At the r2SCAN level, Zr6Tc5Au (space group Immm, orthorhombic) shows a volume of 18 Å³/atom.
According to HSE06, Ba6ThO8 (space group Fm-3m, cubic) has a volume of 22 Å³/atom.
According to r2SCAN, ThHf2Co9 (space group R-3m) has a volume of 14 Å³/atom.
According to r2SCAN, Co3B (space group I-4, tetragonal) has a volume of 9 Å³/atom. Experimentally, Co3B (Pnma) has a volume of 9.54 Å³/atom (diffraction).
According to r2SCAN, GaZr3N2 (space group P63/mmc, hexagonal) has a volume of 15 Å³/atom.
According to r2SCAN, Cu6SnGe (space group Pmm2, orthorhombic) has a volume of 13 Å³/atom.
At the r2SCAN level, Al6S7 (space group P21/m, monoclinic) shows a volume of 19 Å³/atom.
At the r2SCAN level, CuMnGaS3 (space group Cm) shows a volume of 20 Å³/atom.
According to r2SCAN+rVV10, RbRhBi3 (space group I4mm) has a volume of 29 Å³/atom.
According to r2SCAN, HgCd2 (space group I4/mmm, tetragonal) has a volume of 23 Å³/atom.
According to r2SCAN, Zr5CdPb3 (space group P63/mcm, hexagonal) has a volume of 23 Å³/atom.
According to r2SCAN, CsAcNb2O7 (space group P4/mmm, tetragonal) has a volume of 16 Å³/atom.
According to PBEsol, Sc7Ir2Te2 (space group Imm2, orthorhombic) has a volume of 21 Å³/atom.
At the r2SCAN level, Y2WO6 (space group P2/c, monoclinic) shows a volume of 12 Å³/atom. Experiment gives Y2WO6 (P212121) a volume of 12.98 Å³/atom (diffraction).
According to r2SCAN+rVV10, TaIr5 (space group P4/mmm, tetragonal) has a volume of 15 Å³/atom.
According to r2SCAN+rVV10, cubic Na3PSe4 (space group I-43m) has a volume of 24 Å³/atom.